Mg₂SeTe [R3m] was studied in PET-OMat-S (machine-learned potential), where its bulk modulus B_0 equals 39 GPa.
Within r²SCAN, cubic Laves phase CaNi₂ is found to have a bulk modulus B_0 of 101 GPa.
Within GGA-PBE, Mo [Im-3m] is found to have a bulk modulus B_0 of 259 GPa. When it is measured, the bulk modulus is 262.6 GPa (298 K, ultrasonic pulse superposition).
TaSiC2 [R3m] was studied in r²SCAN, where its bulk modulus B_0 equals 211 GPa.
Mn₂CoPd [P4/mmm] was studied in PET-OMat-S (machine-learned potential), where its bulk modulus B_0 equals 152 GPa.
Within GGA-PBEsol, CuAu-ordered InGaSb₂ [P4̄m2] is found to have a bulk modulus B_0 of 47 GPa.
Hf₃Nb₂Al₃ [P6₃/mcm] was studied in PET-OMAD-S (machine-learned potential), where its bulk modulus B_0 equals 119 GPa.
HfCrC [P3m1] was studied in PET-OMat-S (machine-learned potential), where its bulk modulus B_0 equals 154 GPa.
IrCoNiAl₃ [P3m1] was studied in MACE-MPA-0 (machine-learned potential), where its bulk modulus B_0 equals 194 GPa.
Within GGA-PBEsol, hcp thallium is found to have a bulk modulus B_0 of 36 GPa. As measured, it has a bulk modulus of 35.9 GPa (hcp).
ZrAg₅ [F4̄3m] was studied in PET-OMat-S (machine-learned potential), where its bulk modulus B_0 equals 95 GPa.
Within PET-OMat-S (machine-learned potential), Be₄AgZn [F4̄3m] is found to have a bulk modulus B_0 of 120 GPa.
Within GGA-PBEsol, cubic cesium lead bromide [Pm3̄m] is found to have a bulk modulus B_0 of 21 GPa. Measurements on CsPbBr3 (orthorhombic perovskite, Pnma) find a bulk modulus of 17.5 GPa (300 K, high-pressure synchrotron powder XRD).
Within PET-OMat-S (machine-learned potential), Ni₃Ag₃Bi₂ [Pm] is found to have a bulk modulus B_0 of 70 GPa.
CsCl-type TaW was studied in GGA-PBE, where its bulk modulus B_0 equals 246 GPa.
B2 YMg [Pm3̄m] was studied in GGA-PBE, where its bulk modulus B_0 equals 41 GPa. Measurements on it find a bulk modulus of 42 GPa (Voigt average from measured stiffnesses).